Simulation summary

NiAs-type ScTe, -2% biaxial strain in the (11-20) plane / DFT-LDA / lowest optical phonon at the zone centre (negative if imaginary): 129.4 cm⁻¹
CdCaSrBa<sub>2</sub> [P4/mmm] / r2SCAN meta-GGA / density: 3.070 g/cm³ / mean distance to the nearest neighbour: 3.496 Å / lattice constant a: 6.689 Å / lattice constant c: 6.224 Å / mean distance from the Cd site to its 6 nearest neighbours: 3.267 Å
2H-WSe<sub>2</sub> [P6<sub>3</sub>/mmc], +3% shear strain between [11-20] and [0001] / PET-OMAD-S+D3(BJ) (machine-learned potential) (remark: without LO-TO splitting) / highest zone-center phonon: 313 cm-1 [experimental value: unstrained WSe2 (P63/mmc): highest zone-centre phonon = 310 cm⁻¹ (resonant Raman scattering)]
Ce<sub>2</sub>TeH<sub>4</sub> [R-3m] / DFT (PBEsol) / elastic constant C13: 29.29 GPa / elastic constant C33: 142.2 GPa / elastic constant C44: 31.98 GPa / largest spin moment on one atom: 0.792 μB / Poisson's ratio (Hill average): 0.242 / longitudinal speed of sound in a polycrystal: 4.416 km/s